Al2Cu2Ru (No. 8) by r2SCAN+rVV10+SOC → heat of formation -0.3 eV atom⁻¹
InAuTe2 (No. 115) by GGA-PBEsol → polycrystalline shear modulus in the Voigt-Reuss-Hill approximation 15.05 GPa, Young's modulus E in the Hill approximation 41.07 GPa, c11 75.52 GPa, c12 32.20 GPa, c13 44.47 GPa, c33 60.76 GPa
ScBaF5 (No. 123), with the lattice vectors of BaYF5 by r²SCAN (remark: doubtful: two programs disagree under PBEsol) → lowest Γ-point phonon frequency excluding acoustic modes (imaginary reported as negative) -132.2 cm-1
Rb2SeCl6 (No. 225) by DFT-LDA (remark: without LO-TO splitting) → highest optical phonon frequency at Γ 294 cm-1
Ag2YSi2 (No. 139) by vdW-DF3-opt1 → average volume per atom 18 Å3/atom
ZnHg7SSe7 (P3m1) by r²SCAN → density 7.548 g/cm³, mean NN distance 2.614 Å, a 4.294 Å, cell length c 28.31 Å, average nearest-neighbor distance at the 4-coordinate Zn site 2.541 Å
eta-AuSn4 (Ccce), +1.6% uniaxial strain along [100] by HSE → average volume per atom 26 Å3/atom; vs experimental value: unstrained AuSn4 (Aea2): volume = 24.84 Å³/atom (diffraction)
Sb6S2Se2Te5 (C2/m) by r2SCAN+D3(BJ) → theoretical bandgap 0.4 eV
Al2Ca2SrAs4 (No. 12) by GGA-PBEsol → average volume per atom 26 Å3/atom
RhIrLa (No. 74) by GGA-PBEsol → elastic-constant Debye temperature T_D 271.3 K
HfS2 (R-3m) by HSE06+D3 → lowest Γ-point phonon frequency excluding acoustic modes (imaginary reported as negative) 158.2 cm-1
Bi2OS2 (No. 129) by rVV10 (remark: without LO-TO splitting) → highest optical phonon frequency at Γ 446 cm-1
CdAgCaSi2 (No. 119) by rev-vdW-DF2 → heat of formation -0.3 eV atom⁻¹
IrIn6 (P4/mmm), at 4 GPa by MACE-MPA-0 (machine-learned potential) → lowest Γ-point phonon frequency excluding acoustic modes (imaginary reported as negative) 43.49 cm-1
GaInSbAs (No. 156) by MACE-MPA-0 (machine-learned potential) → lowest Γ-point phonon frequency excluding acoustic modes (imaginary reported as negative) 25.57 cm-1
GaTi2C (No. 160) by LAK → density of states within about 0.2 eV of the Fermi energy 0.279 states/eV per atom, average v_F 5.020 10⁵ m/s
LaPdGaAl (R3m) by r²SCAN → average volume per atom 22 Å3/atom
Ag5InSb (P4/mmm) by r2SCAN+rVV10 → density of states within about 0.2 eV of the Fermi energy 0.308 states/eV per atom
FrCs4HBr4 (I4/m) by GGA-PBEsol → polycrystalline shear modulus in the Voigt-Reuss-Hill approximation 5.70 GPa, Young's modulus E in the Hill approximation 14.56 GPa, c11 23.35 GPa, c12 5.92 GPa, c13 2.83 GPa, c33 28.33 GPa
GaAl3As3Bi (Pmm2) by HSE → theoretical direct band gap 1.122 eV
scheelite-type strontium tungsten oxide, under uniaxial strain of +1.6% in the [110] direction by DFT-LDA → theoretical bandgap 4.4 eV
Pd2SrGeP (No. 107) by r2SCAN-L → density of states within about 0.2 eV of the Fermi energy 0.452 states/eV per atom
NbIrAgPt (Pmmm), on the lattice of NbIrRhPt by GGA-PBEsol → e-ph coupling constant 0.710, electron mean free path at 300 K 2.952 nm
CuRh (No. 221) by optB88-vdW → heat of formation 0.2 eV atom⁻¹